Computed values

When CsZn4(BO3)3 (P2/c, no. 13) is calculated with r2SCAN, the energy above the convex hull is 2 meV/atom, the atomization energy per atom is 5.12 eV per atom and the crystal density is 4.26 g cm⁻³.
We ran r2SCAN on Ca2PO3N (Pnma, no. 62) and found that its theoretical Eg is 4.6 eV.
When RhF4 (rhodium tetrafluoride) (Fdd2, no. 43) is calculated with r2SCAN, the Rh-projected ⟨ωph⟩ is 263 cm-1 and the F-projected ⟨ωph⟩ is 335 cm-1.
When Ba2CaIn2As4 (C2/m, no. 12) is calculated with HSE06 with spin–orbit coupling, the intrinsic σ/τ at 600 K is 0.0052 ×10¹⁸ per Ω m s and the intrinsic σ/τ at 900 K is 0.11 ×10¹⁸ per Ω m s.
When Ca3TeO6 (calcium orthotellurate) (P2_1/c, no. 14) (at 600 K) is calculated with r2SCAN, the frequency at which the normalised accumulated lattice thermal conductivity reaches 50% is 63 cm-1 and the frequency at which the normalised accumulated lattice thermal conductivity reaches 90% is 264 cm-1.
We ran r2SCAN on Ag2GeS3 (Cmc2_1, no. 36) and found that its direction-averaged coefficient of linear thermal expansion (CLTE) at 300 K is 6.9 ×10⁻⁶ K⁻¹, its αL (full QHA, 300 K) is 7.2 ×10⁻⁶ K⁻¹, its average Gruneisen parameter at 300 K is 0.67, its thermal pressure coefficient at 300 K is 1.1 MPa/K, its relative volume increase due to zero-point motion is 0.52 % of volume and its equilibrium volume at 300 K is 22.54 A^3/atom. In the lab, Ag2GeS3 (Cmc21) shows a volume of 22.06 Å³/atom (diffraction).
We ran r²SCAN+U+rVV10 and HSE06 on Cs3V2Cl9 (P6_3/mmc, no. 194) and found that its electronic dielectric constant is 3.00, its ionic contribution to the dielectric constant is 2.49, its optical index n is 1.73, its refractive index anisotropy (Δn) is 0.010, its normal-incidence reflectivity from ε∞ is 0.072 and its optical polarizability is 37.9 Å³ per formula unit.
We ran r²SCAN with spin–orbit coupling on electrons in HfAs2 (hafnium diarsenide) (Pnma, no. 62) (remark: The undoped crystal's own electrons and holes change the coefficient by 10 μV/K or more up to 10²¹ per cm³ at 300 K, up to 10²¹ at 600 K and up to 10²¹ at 900 K, and the second set's often at heavier doping and lower temperature too. Those values hang on the overlap, and on giving electrons and holes the same relaxation time. r2SCAN can close a real gap) and found that its peak relaxation-time-normalized power factor at 300 K is 3.1 ×10¹⁰ W/(m K² s), its peak relaxation-time-normalized power factor at 600 K is 9.9 ×10¹⁰ W/(m K² s) and its peak relaxation-time-normalized power factor at 900 K is 16 ×10¹⁰ W/(m K² s).
We ran r2SCAN on Na4Li5(BO3)3 (C2/c, no. 15) and found that its Na root mean square displacement (1D RMSD) at 0 K is 0.068 Å, its Li root mean square displacement (1D RMSD) at 0 K is 0.080 Å, its B root mean square displacement (1D RMSD) at 0 K is 0.054 Å and its O root mean square displacement (1D RMSD) at 0 K is 0.062 Å.
We ran r2SCAN on BaSn (Cmcm, no. 63) and found that its relative increase in electrical resistivity with temperature at 300 K is 0.34 % per K, its resistivity ρ at T = 77 K is 14 μΩ·cm, its 300 K resistivity of a 8 nm line along the most conductive of the three axes is 77 μΩ·cm, its electronic mean free path λ at T = 300 K weighted by contribution to the current is 13 nm, its Drude scattering time τ at 300 K is 27 fs and its electron thermal conductivity ke at 300 K (WF law) is 11 W/m·K.
We ran r²SCAN with spin–orbit coupling on holes in CaAl4O7 (C2/c) (remark: The holes are so heavy that they may hop rather than move in bands, which the calculation assumes) and found that its thermoelectric power at 900 K and a carrier density of 1e+18 cm⁻³ is 843 μV K⁻¹, its thermoelectric power at 900 K and a carrier density of 1e+19 cm⁻³ is 645 μV K⁻¹, its thermoelectric power at 900 K and a carrier density of 1e+20 cm⁻³ is 446 μV K⁻¹ and its thermoelectric power at 900 K and a carrier density of 1e+21 cm⁻³ is 247 μV K⁻¹.
When BaCaPb (Pnma, no. 62) is calculated with r²SCAN with spin–orbit coupling (remark: The undoped crystal's own electrons and holes change the coefficient by 10 μV/K or more up to 10¹⁹ per cm³ at 600 K and up to 10²⁰ at 900 K, and the second set's often at heavier doping and lower temperature too. Those values, of which some even have their sign reversed, hang on the gap, and on giving electrons and holes the same relaxation time. r2SCAN usually makes a gap too narrow. HSE06 gives these bands a gap of 0.38 eV), the intrinsic carrier concentration at 300 K is 4.8e+16 per cm³, the intrinsic carrier concentration at 600 K is 3.1e+18 per cm³ and the intrinsic carrier concentration at 900 K is 2e+19 per cm³.